Computed values

With r2SCAN meta-GGA, we obtain for orthorhombic Lu5Ge3 (space group Pnma) a bulk modulus of 78 GPa.
With r2SCAN meta-GGA, we obtain for rhombohedral AlFe3Zr2 (space group R-3m) a bulk modulus of 130 GPa.
Calculations on BiMg2AlMo6O24 (space group R3) with r2SCAN meta-GGA yield a bulk modulus of 24 GPa.
With r2SCAN+U, we obtain for cubic MoMg2O4 (space group Fd-3m) a bulk modulus of 163 GPa.
Calculations on La10C2O3N5 (space group C2/m) with r2SCAN+rVV10 yield a bulk modulus of 125 GPa.
With r2SCAN meta-GGA, we obtain for Gd6CrO12 (space group R-3) a bulk modulus of 148 GPa.
Calculations on ScGa3N4 (space group Pmn21) with r2SCAN meta-GGA yield a bulk modulus of 181 GPa.
In experiments on CrB2 (P6/mmm), the bulk modulus is 228 GPa. With r2SCAN meta-GGA, we obtain for orthorhombic CrB2 (chromium diboride) (space group Pbam) a bulk modulus of 185 GPa.
Calculations on tetragonal HoOI (space group P4/nmm) with r2SCAN meta-GGA yield a bulk modulus of 28 GPa.
With r2SCAN+rVV10, we obtain for MgSb2Te4 (space group Fd-3m) a bulk modulus of 43 GPa.
Calculations on Mg2Sc3S5 (space group I4/mmm) with r2SCAN+rVV10 yield a bulk modulus of 97 GPa.
Measurements on PbTiO3 (tetragonal perovskite, P4mm) find a bulk modulus of 85.7 GPa (X-ray diffraction). With r2SCAN+rVV10, we obtain for cubic perovskite lead titanate a bulk modulus of 198 GPa.